First-principles data

| formula | space group | case | theory | remark | volume [Å³/atom] | expt. |
|---|---|---|---|---|---|---|
| Sn2Co3Cr2 | R3m | (0001) biaxial strain, ε = +2% | CHGNet 0.3.0 (machine-learned potential) | - | 14.9 | - |
| PbTi4Sb | P-6m2 | - | SevenNet-l3i5 (machine-learned potential) | - | 18.7 | - |
| bismuth orthotantalate | P2/c | - | SevenNet-l3i5+D3(BJ) (machine-learned potential) | - | 13.4 | BiTaO4 (Pnna): volume = 13.72 Å³/atom (diffraction) |
| WNi4 | I4/m | - | LDA | - | 11.0 | volume = 11.67 Å³/atom (diffraction) |
| TaZr2Ge6 | C222 | - | MACE-MPA-0 (machine-learned potential) | - | 17.3 | - |
| GdPd2Si2 | I4/mmm | -3% uniaxial strain along [001] | GGA-PBEsol | - | 16.7 | - |
| SnTi2Ca2O8 | C2/m | -1.5% uniaxial deformation along [001] | rigid-ion Morse (force field) | - | 13.1 | - |
| CrNb2TiN4 | R3m | - | HSE12s | doubtful | 9.8 | - |